{"compound": "hexagonal La2O2S", "space_group": "P-3m1", "method": "PBEsol", "volume [Å³/atom]": 19.3, "measured": "volume 19.70 Å³/atom (diffraction)"}
{"compound": "KZnAs", "space_group": "P63/mmc, no. 194", "method": "PET-OMAD-S (machine-learned potential)", "volume [Å³/atom]": 25.8, "measured": "volume 26.43 Å³/atom (diffraction)"}
{"compound": "aluminum (Al)", "space_group": "Fm-3m, no. 225", "method": "PBE+D4", "volume [Å³/atom]": 15.8, "measured": "volume 16.41 Å³/atom (diffraction)"}
{"compound": "bcc niobium", "system": "at 1.5 GPa", "method": "GFN1-xTB (tight binding)", "volume [Å³/atom]": 18.8, "measured": "Nb (Im-3m) at ambient pressure: volume 18.07 Å³/atom (diffraction)"}
{"compound": "cubic zirconium nitride", "method": "MACE-MPA-0 (machine-learned potential)", "volume [Å³/atom]": 12.2, "measured": "volume 11.99 Å³/atom (diffraction)"}
{"compound": "rock-salt LiCl", "space_group": "Fm-3m", "system": "+1.2% biaxial strain in the (001) plane", "method": "PBE", "volume [Å³/atom]": 17.3, "measured": "unstrained LiCl (Fm-3m): volume 17.00 Å³/atom (diffraction)"}
{"compound": "K3BrO", "space_group": "Pm-3m", "method": "PBE+D3(BJ)", "volume [Å³/atom]": 27.9}
{"compound": "Ta2WN3", "space_group": "P-62m, no. 189", "method": "MACE-MPA-0 (machine-learned potential)", "volume [Å³/atom]": 11.0}